First-principles data

When LaPtI (space group P2$_1$3, No. 198) is calculated with r2SCAN meta-GGA, the bulk modulus is 39 GPa.
We ran r2SCAN meta-GGA on HfCu$_6$Al$_6$ (space group Immm, No. 71) and found that its bulk modulus is 138 GPa.
When LuIrSn (space group P$\bar{6}$2m, No. 189) is calculated with r2SCAN meta-GGA, the bulk modulus is 136 GPa.
When KSn (space group I4$_1$/acd, No. 142) is calculated with r2SCAN meta-GGA, the bulk modulus is 15 GPa.
When Ga$_{27}$As$_{25}$N$_2$ (space group P1, No. 1) is calculated with r2SCAN meta-GGA, the bulk modulus is 76 GPa.
When WCoB (space group Pnma, No. 62) is calculated with r2SCAN meta-GGA, the bulk modulus is 357 GPa.
When Ti$_2$Si (space group I4/mcm, No. 140) is calculated with r2SCAN meta-GGA, the bulk modulus is 149 GPa.
When HfTi2Ge (space group Cmcm) is calculated with r2SCAN meta-GGA, the bulk modulus is 134 GPa.
When rhombohedral Ni$_3$C is calculated with r2SCAN meta-GGA, the bulk modulus is 216 GPa.
When Ag2CdZn3Ga2S8 (space group P1) is calculated with r2SCAN meta-GGA, the bulk modulus is 70 GPa.
We ran r2SCAN meta-GGA on BaRh$_5$P$_2$ (space group Immm, No. 71) and found that its bulk modulus is 146 GPa.
When CrN$_2$ (space group P6$_3$/mmc, No. 194) is calculated with r2SCAN meta-GGA, the bulk modulus is 345 GPa. Measurements on CrN2 (P63/mmc) find a bulk modulus of 286 GPa (in situ high-pressure X-ray diffraction).